Neutral antisite magnesium on the aluminum sublattice (site 3 of 6) in magnesium aluminum oxide (MgAl10O16) (#160) (27-atom supercell, referenced to the pure elements) was studied in PBEsol, where its formation energy E_f equals 2.72 eV.
Within PET-OMAD-S (machine-learned potential), Mg4ZnS3Se2 (#8) is found to have an elastic Debye temperature θ_D of 286.7 K.
The (11-20) surface of BaLaPd2Sb2 (P-3m1) (9.1 Å film) was studied in MS-PBEl (remark: doubtful), where its electronic density of states near the Fermi level (within about 0.2 eV) equals 0.561 states/eV per atom.
Within PBEsol, N substituting for O in Cs2PuO2Cl4 (C2/m) (25% N) is found to have a total magnetization of the cell of 3 Bohr magnetons and a largest single-site spin moment (m_max) of 1.638 Bohr magnetons.
Within PBEsol, nitrogen at the oxygen position in copper aluminum oxide (CuAl2O4) (#227) (1 out of 16) is found to have an electronic density of states near the Fermi level (within about 0.4 eV) of 0.477 states/eV per atom, a degree of spin polarisation around E_F of -57.85 %, a total magnetization of the cell of 4.883 Bohr magnetons and a largest single-site spin moment (m_max) of 0.693 Bohr magnetons.
vanadium tantalum carbide (VTaC2) (#12) was studied in r²SCAN, where its V/N equals 10.1 A^3/atom.
Within PET-OMAD-S (machine-learned potential), rubidium oxide (RbO2) (#15) is found to have a V/N of 18.6 A^3/atom. In experiments on RbO2 (I4/mmm), the volume is 21.23 Å³/atom (diffraction).
Mercury at the indium position in Au-In compound AuIn2 (#225) (1 out of 16) was studied in r²SCAN, where its electronic density of states near the Fermi level (within about 0.4 eV) equals 0.316 states/eV per atom.
A neutral lanthanum-site vacancy (site 2 of 3) in lanthanum titanium oxide (La5Ti2O12) (#12) (38-atom supercell, referenced to the pure elements) was studied in AM05 (remark: doubtful: it includes the strain energy of another functional's geometry), where its formation energy E_f equals 14.20 eV.
Within HSE06, a neutral calcium interstitial in Ca-La-Pd compound CaLa2Pd2 (#127) (30 atoms/cell) is found to have an electronic density of states near the Fermi level (within about 0.4 eV) of 0.704 states/eV per atom.
A neutral Sc vacancy (site 1 of 3) in Mg4Sc5Au (P4/mmm) (40-atom cell) was studied in r²SCAN, where its electronic density of states near the Fermi level (within about 0.4 eV) equals 0.942 states/eV per atom.
hafnium titanium palladium antimonide (Hf2Ti4PdSb) (#6) was studied in r²SCAN, where its bulk modulus equals 129 GPa.